Computed values

Mg6MnAs2 (P-62m), -1.5% uniaxial strain along [0001] by PBEsol+SOC → calculated band gap 0.0 eV
Cu2CdGeS4 (Aem2, No. 39) by SCAN0 → calculated band gap 2.3 eV; vs experiment: Cu2CdGeS4 (orthorhombic wurtzite-like, Pmn21): band gap = 2.05 eV (quoted from earlier experiment)